Crystal  Symmetry  System  measured  Functional  Result
V3S4  P63/m  +1.6% uniaxial strain along [11-20]  -  rSCAN  density of states within about 0.4 eV of the Fermi level 0.511 states/eV per atom
vanadium(III) oxyfluoride (VOF)  P21/c  +0.5% [001] uniaxial strain  -  DFT (PBEsol)  density of states within about 0.4 eV of the Fermi level 0.369 states/eV per atom; spin polarisation near the Fermi level 99.56 %; largest spin moment on one atom 1.907 μB; energy relative to the unstrained cell 0.180 meV/atom; uniaxial stress, positive in tension 1.265 GPa
Sn4Mn6YGe2  P6/mmm  -  ordered moment 2.19 μB (hexagonal, Ge on 2c, single crystal, for Mn, 1.5 K, single-crystal neutron diffraction)  optB86b-vdW  density of states within about 0.4 eV of the Fermi level 0.602 states/eV per atom; spin polarisation near the Fermi level -9.64 %; largest spin moment on one atom 2.170 μB
ordered Ta1.5Nb0.5S5  P4mm  -  -  DFT (PBEsol)  density of states within about 0.4 eV of the Fermi level 0.448 states/eV per atom